LAK predicts that a neutral Ge antisite on the Si site (GeSi) (site 4 of 5) in SnSi5Ge6 in Pm, #6 (relative to the pure elements, supercell of 24 atoms) (remark: doubtful: it includes the strain energy of another functional's geometry) has a formation enthalpy of 0.0 eV.

optB88-vdW predicts that a sheet of Hf4Se4Te3S in P3m1 (1 layer) (remark: doubtful: it includes the strain energy of another functional's geometry) has a ΔHf of -1.2 eV per atom.

DFT-PBEsol predicts that a neutral O interstitial in rutile ZnF2 in P42/mnm (24-atom cell) has a max. displacement of host atoms of 1.434 Å.

DFT-PBE predicts that Sc substituting for Zr (site 1 of 2) in HfZr3O8 in Amm2 (1 in 6) has a substitutional energy of 2.6 eV.

DFT-PBEsol gives wurtzite GeC a mean high-frequency relative permittivity of 7.990, a mean long-wavelength refractive index of 2.827 and a birefringence (ne − no) of 0.061.

DFT-PBEsol predicts that the (010) surface plane of Sc3In2N5 in Immm, #71 (6.8 Å thick layer) has a computed lowest direct band-gap energy E_dir of 1.212 eV.

DFT (LDA) gives a sheet of GeBi2Te4 in R-3m, #166 (1L) an electron affinity (EA) of 4.5 eV.

PBE+U predicts that YLuV2O8 in I-4, #82 has a hole conductivity effective mass (directional harmonic mean) of 2.199 mₑ.

DFT (LDA) gives a sheet of Ta3CrTe7Se a nearest-neighbor distance averaged over all atoms of 2.615 Å, a thickness d from the bottommost to the topmost atom of 3.978 Å, a lattice parameter along the a axis of 3.520 Å, a cell length b of 11.96 Å, a mean interatomic distance between selenium and its 3 nearest neighbouring atoms of 2.448 Å and a mean interatomic distance between tellurium and its 3 nearest neighbouring atoms of 2.751 Å.

DFT-PBEsol gives the (010) surface plane of TiMoSi2 in P21/m, #11 (8.0 Å thick layer) a vacuum work function of 4.6 eV.

PET-OMat-S (machine-learned potential) predicts that a neutral Li interstitial (Li_i) in HfZrO4 in I41/a, #88 (relative to the pure elements, supercell of 24 atoms) has a formation enthalpy of 1.3 eV.

DFT-PBE gives a substitutional Bi impurity at the Si site (BiSi) in fluorite-type NiSi2 (25% Bi-doped) an electronic density of states near the Fermi level (within about 0.4 eV) of 0.455 states/eV per atom.

PET-OMat-S (machine-learned potential) gives S substituting for P (next to 3 Al and 1 In) in InAl3P2As2 in Pm (under +2.4% of biaxial strain in the (001) plane ({0001} on the underlying hexagonal axes), 1 in 8) a substitutional energy of -0.2 eV.

RPBE gives the (001) surface plane of HfSe2 in P21/c, #14 (6.6 Å thick layer) a valence band maximum below the vacuum level of 6.0 eV.

PBE+D3(BJ) gives HgZn3S4 in P3m1, #156 (remark: doubtful: it includes the strain energy of another functional's geometry) a ΔHf of -0.7 eV per atom.

MACE-MPA-0 (machine-learned potential) gives a neutral Ba vacancy (VBa) in BaSnO3 in Cmmm, #65 (-1.2% biaxial (110) strain, 30-atom supercell, elemental reference states) a formation enthalpy of 8.1 eV.

DFT-PBEsol predicts that the (010) surface plane of Na2PbO2 in P212121, #19 (13.5 Å thick layer) has a valence band maximum below the vacuum level of 4.0 eV.

MACE-MPA-0 (machine-learned potential) gives Si5GeSn4 in Cm a Voigt–Reuss–Hill shear modulus of 25.40 GPa, a Hill Young's modulus EH of 66.99 GPa, a Hill-averaged Poisson ratio of 0.319 and a HV (empirical estimate) of 3.835 GPa.

DFT-PBE gives a neutral Ba self-interstitial (Ba_i) in BaTiSi3O9 in P-6c2, #188 (relative to the pure elements, supercell of 28 atoms) a formation enthalpy of 0.7 eV.

Experiment gives ScCuO2 (P63/mmc) a volume of 12.74 Å³/atom (290 K, diffraction). DFT-PBE gives 2H-ScCuO2 in P63/mmc an average volume per atom of 13 Å^3/atom.

DFT-PBE gives Hf3SSe4Te in P3m1 an electronic density of states near the Fermi level (within about 0.4 eV) of 0.138 states/eV per atom.

revPBE+D3(BJ) gives AlInGa2SbAs3 in Pm, #6 a hole conductivity effective mass (directional harmonic mean) of 0.092 mₑ and an AlInGa2Sb4–AlInGa2As4 mixing energy (Pm endmembers as reference) of 3.091 meV atom⁻¹.

GFN1-xTB (tight binding) gives ZrWS3Se in P3m1, #156 (remark: doubtful: it relaxed to a cell whose proportions differ from the given one's by over 8%) an electronic density of states near the Fermi level (within about 0.4 eV) of 0.270 states/eV per atom.

DFT-PBE predicts that the (11-20) surface of AuInSeTe in R3m (9.1 Å film) has a nearest-neighbor distance averaged over all atoms of 2.621 Å, a slab thickness d between the centres of the outermost atoms of 8.196 Å and a shortest interatomic distance d_min of 2.591 Å.

DFT-PBE gives TaSTe in F-43m a computed E_gap of 0.0 eV.

DFT-PBE predicts that a neutral Ta antisite on the Nb site (TaNb) in TaNb2C3 in Immm, #71 (30-atom supercell) has an electronic density of states near the Fermi level (within about 0.4 eV) of 0.351 states/eV per atom.

In the lab, bulk CdO (Fm-3m) shows an optical gap of 2.2 eV. DFT (r2SCAN) gives the (11-20) surface plane of wurtzite CdO in P63mc, #186 (3.6 Å thick layer) a computed E_gap of 1.5 eV.

DFT (LDA) predicts that a sheet of YCl in R-3m, #166 (1L) (remark: doubtful: it includes the strain energy of another functional's geometry) has a ΔHf of -1.6 eV per atom.

SevenNet-l3i5 (machine-learned potential) predicts that RuNi2Cu2 in C2/m, #12 has a bulk modulus B0 of 198 GPa.

MACE-MPA-0 (machine-learned potential) predicts that PtBi2 in I4/mmm, #139 (remark: without LO-TO splitting) has a top zone-centre optical mode of 89 cm-1.

DFT-PBEsol predicts that the (0001) surface of hcp Cd in P63/mmc (7.9 Å film) (remark: doubtful) has an electronic density of states near the Fermi level (within about 0.2 eV) of 0.354 states/eV per atom.

SevenNet-l3i5 (machine-learned potential) predicts that a neutral In vacancy (VIn) (site 2 of 2) in In2GaSb3 in P3m1, #156 (relative to the pure elements, supercell of 24 atoms) has a formation enthalpy of 1.0 eV.